Calculated properties

According to r²SCAN, the Zn(Co) defect in intermetallic Mg2FeCo3 (space group R-3m) (1 in 12) (remark: doubtful: it includes the strain energy of another functional's geometry) has an energy of substitution of -0.06 eV. According to HSE, the neutral Va(Br) defect in thallium palladium bromide (Tl2PdBr4) (space group P4/mmm) (28-atom cell) (remark: doubtful) has a calculated widest DOS gap near the Fermi level EF of 1.554 eV. At the r2SCAN+rVV10 level, intermetallic Hf2NiCu3Al2 (space group P3m1) (remark: doubtful: it includes the strain energy of another functional's geometry) shows a formation energy from the elements of -0.44 eV per atom. At the HSE level, the (100) facet of cesium silver bismuth chloride (CsAgBiCl6) (space group C2) (10.7 Å film) (remark: doubtful: it includes the strain energy of another functional's geometry) shows a surface formation energy of 0.05 J/m². According to HSE, a neutral Cl vacancy (1-fold site) in MnCl4 (space group P2/c) (30-atom cell, Cl-rich) (remark: doubtful: it includes the strain energy of another functional's geometry) has a defect formation energy of -0.34 eV. According to GGA-PBEsol, the Se(S) defect in Ti7As2S2 (space group Imm2) (1 in 6) has an energy of substitution of 0.96 eV. As measured, bulk TaSSe (1T, P-3m1) has a band gap of 0 eV (a metal, no gap). At the r2SCAN+rVV10 level, a two-dimensional crystal of TaSSe (space group R3m) (2 layers) shows a calculated band gap Eg of 0.00 eV. When undoped Mg2SiO4 (forsterite, Pnma) is measured, the band gap is 8.7 eV (300 K, normal-incidence specular reflectance). According to HSE, the Zn(Mg) defect (4-fold site) in Mg2SiO4 (dimagnesium silicate) (space group Cmc2_1) (1 in 12) has a calculated widest DOS gap near the Fermi level EF of 6.254 eV and a calculated energy of the lowest unoccupied state relative to the highest occupied state of 6.254 eV. According to GGA-PBEsol, the Bi(Te) defect (3-fold site) in barium yttrium silver telluride (BaYAgTe3) (space group Cmcm) (1 in 18) (remark: doubtful) has an energy of substitution of 1.95 eV. At the HSE level, the P(Mg) defect (site 1 of 2) in β-magnesium molybdate (space group C2/m) (25% P) (remark: doubtful: two programs disagree under PBEsol) shows a max. atomic spin moment ms of 0.454 Bohr magnetons. According to HSEsol, the (001) facet of yttrium indium nitride (Y2InN) (space group Cmcm) (4.8 Å film) has a density of electronic states g(E) within roughly 0.2 eV on either side of the Fermi level of 0.372 states/eV per atom. At the SG4 level, Ti3NbSi3Ge (space group Pm) shows a density of electronic states g(E) within roughly 0.4 eV on either side of the Fermi level of 0.595 states/eV per atom. At the r²SCAN level, intermetallic Pt3Cu(110) (space group P4/mmm) (5.8 Å film) shows a density of electronic states g(E) within roughly 0.2 eV on either side of the Fermi level of 1.208 states/eV per atom. At the HSE level, the neutral Cu(i) defect in barium copper arsenide (BaCuAs) (space group P6_3/mmc) (24-atom cell, from the pure elements) (remark: doubtful: it includes the strain energy of another functional's geometry) shows a defect formation energy of 2.30 eV. At the r2SCAN+SOC level, intermetallic Hf2TiAl3(10-10) (space group P6_3/mmc) (13.9 Å film) (remark: doubtful: it includes the strain energy of another functional's geometry) shows a surface formation energy of 1.81 J/m². In the lab, LiCu3TiTe4 (P-43m) shows a = 5.983 Å (single crystal, 293 K, single-crystal X-ray diffraction). According to r²SCAN, lithium copper titanium telluride (LiCu3TiTe4) (space group P-43m) has an a of 6.087 Å. According to HSE12s, the Ga(Fe) defect (next to 8 Fe) in D03-ordered triiron aluminide (16.7% Ga) (remark: doubtful: the cells may differ in a second way, such as a distortion that only some of them made, so their differences needn't come from the stated change) has a density of electronic states g(E) within roughly 0.4 eV on either side of the Fermi level of 0.243 states/eV per atom, a spin polarisation near the Fermi level of -24.51 %, a total spin magnetic moment of the cell of 13.98 Bohr magnetons and a max. atomic spin moment ms of 3.188 Bohr magnetons. According to optB88-vdW, RhGe (rhodium monogermanide) (space group Pnma) has a density of electronic states g(E) within roughly 0.2 eV on either side of the Fermi level of 0.444 states/eV per atom. At the PET-MAD-S 1.6 (machine-learned potential) level, intermetallic Sc4HfTi3Ir6 (space group Cm) shows a K0 of 141 GPa. At the HSE level, CaPdPtGe2 (space group I-4m2) shows a calculated band gap Eg of 0.00 eV. At the PBE0-1/3 level, the neutral Va(S) defect (next to 1 Cu) in barium copper hafnium sulfide (Ba2Cu2HfS5) (space group C2/m) (30-atom cell) shows a calculated widest DOS gap near the Fermi level EF of 1.899 eV and a calculated energy of the lowest unoccupied state relative to the highest occupied state of 1.899 eV. At the GGA-PBEsol level, the Pb(Co) defect in L21 AlFeCo2 (1 in 16) (remark: doubtful) shows a total spin magnetic moment of the cell of 39.83 Bohr magnetons. According to r2SCAN+SOC, the Ag(Zr) defect (8-fold site) in Mn5Si3-type Zr5Si3 (1 in 20) has a density of electronic states g(E) within roughly 0.4 eV on either side of the Fermi level of 0.520 states/eV per atom. According to MACE-MPA-0 (machine-learned potential), intermetallic Ru2CoCuAl2(110) (space group P4/mmm) (8.2 Å film) has a surface formation energy of 1.84 J/m².